Calculated properties

formula & space group & case & functional & cell volume per atom [A^3/atom] & experimental value \\
\hline
Hf1 O8 Ti1 Zr2 & I$\bar{4}$2m & -3% uniaxial strain parallel to [100] & r2SCAN & 11 & - \\
Ga2 S1 Se1 & P3m1 & - & MACE-MPA-0+D3(BJ) (machine-learned potential) & 23 & - \\
Al1 B5 N6 & Amm2 & - & PET-OMat-S+D3(BJ) (machine-learned potential) & 10 & - \\
Co1 Mn1 Ni1 Pt1 & Pmmm & - & PBE & 13 & - \\
Bi2 Ga1 In1 O6 & P$\bar{6}$m2 & - & LDA & 14 & - \\
In2Ga2Se3Te & Cm & +3% biaxial strain in the (100) plane & LDA & 28 & - \\
D022 NbPd$_3$ & I4/mmm & - & PBEsol & 15 & volume = 15.01 Å³/atom (diffraction) \\
Cs2AgBiCl6 & P4/mmm & - & PBEsol & 31 & Cs2AgBiCl6 (Fm-3m): volume = 31.43 Å³/atom (293 K, diffraction) \\
Ba1 S6 Sr1 Zr2 & P$\bar{6}$m2 & - & PBEsol & 24 & - \\
O8 W1 Zn6 & Fm$\bar{3}$m & 6 GPa & LDA & 10 & - \\
C1 Mo1 N2 Ta2 & Amm2 & - & PBE & 11 & - \\
Hf3 N4 Nb1 & R$\bar{3}$m & (0001) plane strained biaxially by -2% & RPBE & 11 & - \\